compound  symmetry  case  functional  V/N [Å³/atom]  lab value
rock salt TiC  -  +1% uniaxial strain along [001]  DFT (PBE)  10.2  unstrained TiC (Fm-3m): volume 10.13 Å³/atom (diffraction)
Na2PbSn  No. 194  -  PET-OMat-S (machine-learned potential)  31.1  -
GaInBN3  No. 156  -  PET-OMAD-S (machine-learned potential)  10.8  -
EuGa4  I4/mmm  +1.5% biaxial strain in the (001) plane  PET-OMat-S (machine-learned potential)  21.3  unstrained EuGa4 (I4/mmm): volume 20.94 Å³/atom (diffraction)